Computed values

At the LDA level, a two-dimensional crystal of chromium trichloride shows a largest spin moment on one atom of 2.767 μB. At the DSH level, Ga_{Mg} in antifluorite magnesium germanide (1 in 32) shows a largest spin moment on one atom of 0.034 μB. According to PBEsol+U, the (10-10) surface plane of trigonal TiMn2O6 (space group #162) (16.5 Å film) (remark: not the ground state) has a largest spin moment on one atom of 2.956 μB. At the HSE06 level, monoclinic Ti2MnS6 (space group #12) shows a largest spin moment on one atom of 3.355 μB. According to LDA, VMo2NbSe8 (space group P-6m2) has a largest spin moment on one atom of 0.652 μB. At the BEEF-vdW level, Ba3Fe3Si2TaO14 (space group P321) (remark: not the ground state) shows a largest spin moment on one atom of 3.921 μB. At the optB88-vdW level, Sc15SnO24 (space group C2) shows a largest spin moment on one atom of 0.330 μB. According to PBEsol, S_{F} (site 1 of 2) in monoclinic In2TiF6 (space group #12) (1 in 18) has a largest spin moment on one atom of 0.134 μB. According to PBE0, neutral Va_{O} (site 1 of 3) in monoclinic BeV2O6 (space group #5) (36-atom cell) (remark: doubtful: differences from other cells or methods may come from unequal k-meshes, smearings or other settings) has a largest spin moment on one atom of 0.774 μB. At the v2-sregTM level, rhombohedral Ca3Zn5Ru2O12 (space group #155) shows a largest spin moment on one atom of 1.417 μB. At the HSE06+D3(BJ) level, monoclinic ZrVSe4 (space group #10) shows a largest spin moment on one atom of 1.661 μB. At the PBEsol level, the (11-20) surface plane of trigonal MgInVCl6 (space group #149) (12.6 Å film) (remark: doubtful: the result may have an error that comes from the set-up or the analysis) shows a largest spin moment on one atom of 1.901 μB. At the rVV10 level, a two-dimensional crystal of monoclinic VSnPtS6 (space group #8) (1 layer) shows a largest spin moment on one atom of 0.994 μB. According to HSE03, the (101) surface plane of ThCr2Si2-type RbCo2Se2 (11.0 Å film) has a largest spin moment on one atom of 2.368 μB. According to B3LYP, LiCuRuBr6 (space group R3) has a largest spin moment on one atom of 0.964 μB. According to GAM, CuZnP2O7 (space group C2) has a largest spin moment on one atom of 0.605 μB. At the PBEsol level, neutral H_{i} in monoclinic RbKI2O6 (space group #6) (30-atom cell) (remark: doubtful: two programs disagree under PBEsol) shows a largest spin moment on one atom of 0.674 μB. According to r²SCAN, neutral v_{Os} in rhombohedral Ba6Os2N6O (space group #148) (30-atom cell) has a largest spin moment on one atom of 0.423 μB. At the r²SCAN level, tetragonal GdBi2O4Cl (space group #123) shows a largest spin moment on one atom of 6.746 μB. At the HSE12s level, monoclinic Co2Ge3O8 (space group #12) shows a largest spin moment on one atom of 2.709 μB. According to rVV10+U, the (010) surface plane of monoclinic Na2UO3 (space group #12) (5.1 Å film) has a largest spin moment on one atom of 1.229 μB. According to r²SCAN+rVV10, breathing pyrochlore CuGaCr4S8 (remark: not the ground state) has a largest spin moment on one atom of 2.884 μB. When it is measured, the ordered moment is 2.47 μB (for Cr, 2 K, powder neutron diffraction). According to PBEsol+U, alpha-nickel molybdate has a largest spin moment on one atom of 1.644 μB. Experiment gives it an ordered moment of 1.62 μB (for Ni, 1.5 K, neutron powder diffraction). According to r²SCAN, the (10-11) surface plane of ilmenite-type sodium manganese trichloride (16.2 Å film) (remark: doubtful: the result may have an error that comes from the set-up or the analysis) has a largest spin moment on one atom of 4.564 μB. At the LDA level, monoclinic Sc2Ag6As4O15N (space group #8) shows a largest spin moment on one atom of 0.786 μB. According to PBEsol, monoclinic Mn2Fe3PtNi2 (space group #6) (remark: doubtful: a reported test of magnetic order or of stability may not show what is said of it) has a largest spin moment on one atom of 2.533 μB. At the HISS level, the (001) surface plane of tetragonal VNbO4 (space group #88) (10.1 Å film) shows a largest spin moment on one atom of 1.671 μB. At the HSE12 level, the (100) surface plane of orthorhombic sodium nickelate (space group #59) (7.0 Å film) shows a largest spin moment on one atom of 1.631 μB. At the HSE06 level, the (100) surface plane of tetragonal Cd4FeOSe4 (space group #82) (13.6 Å film) shows a largest spin moment on one atom of 3.553 μB. According to HSE06, rhombohedral CuMnNiGeO6 (space group #146) (remark: not the ground state) has a largest spin moment on one atom of 2.960 μB. At the r²SCAN+D3(BJ) level, a two-dimensional crystal of rhombohedral Hf3VTe8 (space group #166) (2 layers) (remark: doubtful) shows a largest spin moment on one atom of 1.922 μB. According to r²SCAN+rVV10, the (11-20) surface plane of trigonal SrRuFeO6 (space group #149) (5.0 Å film) has a largest spin moment on one atom of 2.911 μB.